Simulation summary

With PBE0@PBE, we obtain for tetragonal perovskite strontium zirconium oxide a calculated band gap of 6.34 eV. Calculations on BaCaTi₂O₆ (P4/mmm, No. 123) with PBE yield a calculated smallest direct gap of 2.021 eV. Calculations on Y₂GaIn₂As (Amm2, No. 38) (at 1.5 GPa) with LDA yield a density of states within about 0.2 eV of the Fermi level of 0.362 states/eV per atom. Calculations on In₃GaN₄ (Pm, No. 6) (+3% shear strain between [001] and [010]) with LDA yield an energy relative to the unstrained cell of 2.566 meV/atom and a shear stress of 1.921 GPa. When TiO2 (I41/amd) is measured, the electronic permittivity is 6.25 (anatase, at 600 nm), the refractive index is 2.55 (anatase, visible) and the size of the birefringence is 0.073 (anatase, at 589 nm, uniaxial negative). With PBE, we obtain for anatase (titania) a mean electronic relative permittivity of 6.590, a long-wavelength refractive index (mean over directions) of 2.567 and a birefringence (extraordinary less ordinary index) of -0.112. Calculations on InTaO4 (Cmmm) with PBE yield a calculated smallest direct gap of 2.462 eV. Calculations on BiAlO₃ (R3m, No. 160) (+1.5% biaxial strain in the (0001) plane) with mBJ yield a mean electron mass of 0.38 m_e. With rev-vdW-DF2, we obtain for AlB3N3Sb (Imm2) a volume of 12.8 Å³/atom. Experimentally, GaSe (P63/mmc) has a volume of 24.13 Å³/atom (diffraction). Calculations on gamma-gallium(II) selenide with PET-MAD-S 1.6+D3(BJ) (machine-learned potential) yield a volume of 24.4 Å³/atom. With r²SCAN, we obtain for Rb₂AgI₃ (P-3m1, No. 164) (on the lattice of K2AgI3) a mean distance to the nearest neighbour of 3.313 Å and a mean distance from the Rb site to its 6 nearest neighbours of 3.517 Å. Calculations on TaNbCN (P-6, No. 174) (+2% uniaxial strain along [0001], other dimensions held) with r²SCAN yield a density of states within about 0.4 eV of the Fermi level of 0.323 states/eV per atom. With PET-OMat-S (machine-learned potential), we obtain for GeSiO₄ (C2, No. 5) (-1.5% uniaxial strain along [001]) an energy relative to the unstrained cell of 0.884 meV/atom and a uniaxial stress, positive in tension of -1.136 GPa. Calculations on AuZr₂ (I4/mmm, No. 139) with PET-OMAD-S (machine-learned potential) (remark: without LO-TO splitting) yield a top optical phonon of 208 cm-1. Calculations on Dy₅Eu₅Ge₆ (Amm2, No. 38) with PBE+U yield an energy of formation of -0.64 eV/atom. With PBE+D3(BJ), we obtain for Ga₂SeS (P-6m2, No. 187) a volume of 22.9 Å³/atom. Measurements on CuSe2O5 (C2/c) find an ordered moment of 0.52 μB (for Cu, at 6 K, by neutron diffraction, on a single crystal). With LDA+U, we obtain for CuSe2O5 (C2/c) (+1.5% biaxial strain in the (010) plane) (remark: not the ground state) a largest spin moment on one atom of 0.000 μB. With r²SCAN, we obtain for NbW₃C₂N₂ (Pmm2, No. 25) (-2% biaxial strain in the (001) plane) a lattice constant a of 2.869 Å, a lattice constant b of 5.573 Å, a lattice constant c of 5.111 Å, a density of 14.15 g/cm³, a mean distance to the nearest neighbour of 2.163 Å and a shortest distance from C to its first shell of neighbours of 2.141 Å. Calculations on InGa₃Se₄ (P3m1, No. 156) (+1% biaxial strain in the (0001) plane) with PBE+D3(BJ) yield a volume of 25.9 Å³/atom. Calculations on SnSiO₄ (Cmmm, No. 65) (+0.5% biaxial strain in the (010) plane) with PBE yield a mean electron mass of 0.25 m_e. Calculations on Mg₃SeTe₂ (P3m1, No. 156) with LDA (remark: without LO-TO splitting) yield a top optical phonon of 313 cm-1. With PBE, we obtain for TaWN (P3m1, No. 156) a volume of 13.0 Å³/atom. With LDA, we obtain for SbTe (P-3m1, No. 164) a volume of 31.0 Å³/atom. With PBEsol, we obtain for FeZrN₂Cl (F222, No. 22) an energy of formation of -0.63 eV/atom. Calculations on RbOH (P21/m) with LDA yield a volume of 15.0 Å³/atom. Calculations on Hf3CN2 (P2/m) with r²SCAN yield a lattice constant a of 5.581 Å, a lattice constant b of 3.218 Å, a lattice constant c of 7.885 Å, a density of 13.50 g/cm³, a mean distance to the nearest neighbour of 2.261 Å and a β of the conventional cell of 90.05 °. Calculations on MgAgP (Pnma, No. 62) (+3% biaxial strain in the (001) plane) with PBE yield a lattice constant a of 7.052 Å, a lattice constant b of 4.114 Å, a lattice constant c of 7.554 Å, a density of 4.944 g/cm³, a mean distance to the nearest neighbour of 2.566 Å and a shortest distance from P to its first shell of neighbours of 2.542 Å. Calculations on PbHgSeTe (R3m, No. 160) with MACE-MPA-0 (machine-learned potential) yield an energy of formation of -0.26 eV/atom. Calculations on Ti₃Co₃GeSi₂ (P-62m, No. 189) with MACE-MPA-0 (machine-learned potential) yield a bulk modulus of 182 GPa. Calculations on ZrMoO₄F₂ (Pmmm, No. 47) with RPBE yield a volume of 16.4 Å³/atom. Calculations on C11b Cr2Al (I4/mmm) (+1% uniaxial strain along [110]) with RPBE yield a density of states within about 0.2 eV of the Fermi level of 0.900 states/eV per atom, a mean Fermi velocity of 2.572 10⁵ m/s, an energy relative to the unstrained cell of 1.030 meV/atom and a uniaxial stress, positive in tension of 2.765 GPa. With r²SCAN, we obtain for GaAlPSb (Pmm2, No. 25) an energy of formation of -0.36 eV/atom. With r2SCAN+D3(BJ)-ATM, we obtain for Al2Ga4P3As3 (P1) (-3% uniaxial strain along [010]) a hole mass (harmonic mean over directions) of 0.232 m_e, an energy relative to the unstrained cell of 8.328 meV/atom and a uniaxial stress, positive in tension of -4.084 GPa.